Q: What does optB88-vdW give for a neutral missing sulfur atom (v_S) (site 1 of 2) in Pt3S2Se4 (P3m1) (36-atom cell, μ_i = μ_i(pure element))?
A: The E_form is 2.15 eV.

Q: What does PBE give for a neutral Ga vacancy in Ti2GaAl (Cmmm) (32-atom cell)?
A: The near-Fermi-level density of states (DOS, window half-width ≈ 0.4 eV) is 0.884 states/eV per atom.

Task: estimate the vdW-DF-cx result for a sheet of PtSSe (P21/m) (1 layer).
Answer: ionization energy 5.99 eV

Experiment gives RuO2 (tetragonal, P42/mnm) a work function of 5.2 eV.
Task: estimate the PBEsol result for the (100) facet of RuO2 (ruthenium oxide) (P42/mnm) (4.5 Å thick).
Answer: electron work function 5.42 eV

Q: What does SevenNet-l3i5 (machine-learned potential) give for ordered Sn0.5Si0.5HfO4 (Pmmm)?
A: The E_f is -2.68 eV per atom.

Q: What does mBJ give for ordered Sn0.25Ge0.75O2 (C2/m)?
A: The calculated band-gap energy is 3.13 eV.

In the lab, TiN (Fm-3m) shows a work function of 3.9 eV (device electrode).
Q: What does PBEsol give for the (001) facet of rocksalt TiN (4.2 Å thick)?
A: The electron work function is 2.64 eV.

Task: estimate the PBEsol result for the (100) facet of ordered Hf0.5Ti0.5GeSi (C2) (8.7 Å thick).
Answer: surface energy γ 1.73 J m⁻²

Task: estimate the PBE result for a neutral La-on-Ga antisite in La2GaAl2As (Imm2) (30-atom cell).
Answer: near-Fermi-level density of states (DOS, window half-width ≈ 0.4 eV) 0.390 states/eV per atom

As measured, Tc (P63/mmc) has a volume of 14.30 Å³/atom (diffraction).
Task: estimate the PET-OMAD-S (machine-learned potential) result for face-centered cubic Tc.
Answer: V/N 14.1 A^3/atom

Q: What does PBEsol give for the (010) surface of CdBiO2Br (P21/m) (6.3 Å film)?
A: The ionization energy is 5.97 eV.

Task: estimate the PET-MAD-S 1.6 (machine-learned potential) result for ordered Na0.5Li0.5GaS2 (I-4).
Answer: V/N 21.7 A^3/atom

Task: estimate the PBEsol result for the (001) facet of Ni2AuSn intermetallic (Cmcm) (6.5 Å thick).
Answer: average nearest-neighbour interatomic distance 2.582 angstrom, distance between the top and bottom atomic planes of the slab 4.638 angstrom and minimum nearest-neighbour distance 2.501 angstrom

Task: estimate the PBE result for a neutral missing molybdenum atom (v_Mo) (next to 4 Ir and 8 Mo) in Mo6IrCu intermetallic (P4/mmm) (32 atoms per supercell).
Answer: near-Fermi-level density of states (DOS, window half-width ≈ 0.4 eV) 0.864 states/eV per atom

Q: What does RPBE+D3(BJ) give for the (11-20) facet of ordered Hg0.5Zn0.5Te (P3m1) (6.7 Å thick)?
A: The electron affinity χ is 3.40 eV.

In experiments on Sb2Se3 (Pnma), the electron affinity is 4.15 eV.
Q: What does LDA give for a freestanding sheet of orthorhombic Sb2Se3 (2L)?
A: The electron affinity χ is 4.72 eV.